At the r2SCAN level, AgPt4(110) surface in C2/m (7.8 Å thick) shows an average distance from each atom to its closest neighbor of 2.659 angstrom, a vertical distance between the film's topmost and bottommost nuclei of 6.752 angstrom and a shortest interatomic distance d_min of 2.562 angstrom. According to r2SCAN+rVV10, Cd2Cs2Cu2SSe3 in Cm has a calculated band gap of 2.18 eV. According to HSE06, CGaTi2 in R3m has a ΔHf of -0.87 eV per atom. According to r2SCAN-L, H12PbSnSr2 in R-3 has a calculated band gap of 0.51 eV. According to LDA, In5Ni2Zr(100) surface in I4/mmm (4.3 Å thick) has a vacuum work function of 4.17 eV. According to PBEsol, AuBiIn(11-20) surface in P63mc (9.0 Å thick) has a calculated band gap of 0.00 eV. According to PET-MAD-S 1.6 (machine-learned potential), the (001) surface of Pd4Al in P213 (6.6 Å film) has a specific surface energy of 1.69 J/m^2. At the HSE06 level, ScAl2Si2 in P-3m1 (remark: doubtful: it includes the strain energy of another functional's geometry) shows a ΔHf of -0.33 eV per atom. At the LAK level, Te at the P position (TeP) (next to 3 Nb and 3 Ta) in MoNbP3Ta in P3m1 (1 out of 12) shows a DOS near EF (about ±0.4 eV) of 0.366 states/eV per atom. At the WC level, a neutral native Ag interstitial (Ag_i) in Ag3AsO4 in P-1 (32 atoms per supercell, pure elements as reference) (remark: doubtful: it includes the strain energy of another functional's geometry) shows a formation energy of 0.84 eV. According to r2SCAN, Hf at the Zr position (HfZr) in PSbZr2 in P63/mmc (1 out of 16) has a DOS near EF (about ±0.4 eV) of 0.288 states/eV per atom. At the HSE06 level, a (110)-oriented film of CHfSiZr (ca. 12 Å thick, in the ordered crystal's own setting, outermost Si sites occupied by Ge) shows a vacuum work function of 4.74 eV. According to HSEsol, Pt2Se6Sn in P-31m has a CBM effective mass of 0.55 m0. At the rVV10 level, Ge at the Sn position (GeSn) (site 1 of 2) in MoReS8Sn2 in P1 (1 out of 6) shows a substitutional energy of 0.38 eV. According to optB86b-vdW, a neutral W-site vacancy (VW) (site 2 of 3) in NbSe7TeW3 in P3m1 (48-site supercell) has a DOS near EF (about ±0.4 eV) of 0.339 states/eV per atom. According to PET-OMat-S (machine-learned potential), neutral Ni on the Al site (NiAl) (next to 3 Ni) in AgAl3Ni in R3m (35 atoms per supercell, pure elements as reference) has a formation energy of -0.18 eV. At the PBEsol+DMFT level, a neutral Sb vacancy in Ba3NiSb2O9 in P-3m1 (30-atom cell) shows a maximum PM-phase persistent d-shell moment of 1.550 μ_B and a largest instantaneous d-shell moment m_inst of 1.713 μ_B. According to vdW-DF3-opt1, a neutral Ti-site vacancy (VTi) (next to 2 C and 4 N) in C2N2NbTi3 in Cmmm (32 atoms per supercell, pure elements as reference) (remark: doubtful: it includes the strain energy of another functional's geometry) has a formation energy of 4.45 eV. At the PBEsol+DMFT level, Br at the Te position (BrTe) (next to 1 Pd, 2 Pt and 1 Se) in PdPtSe2Te2 in Pc (1 out of 8) shows a maximum PM-phase persistent d-shell moment of 0.052 μ_B and a largest instantaneous d-shell moment m_inst of 0.824 μ_B. According to vdW-DF3-opt2, the (100) surface of Ta3W2Mo in P2/m (11.2 Å film) has a vacuum work function of 4.14 eV. According to MACE-MPA-0 (machine-learned potential), Li2Na2NpO5 in Cm has a ΔHf of -2.43 eV per atom. According to PBEsol+DMFT, Cr at the Cu position (CrCu) in stannite Cu2GeS4Zn in I-42m (1 out of 10) has a maximum PM-phase persistent d-shell moment of 4.633 μ_B and a largest instantaneous d-shell moment m_inst of 4.675 μ_B. According to SCAN+rVV10, a neutral In-site vacancy (VIn) (site 2 of 2) in CdIn2Se4 in I-42m (28-site supercell) has a net μ_spin per cell of 1 μ_B and a largest local magnetic moment (spin contribution) of 0.245 μ_B. According to vdW-DF-cx, δ-CuTi has a V/N of 13.7 Å³ per atom. Experimentally, CuTi (P4/mmm) has a volume of 14.08 Å³/atom (diffraction).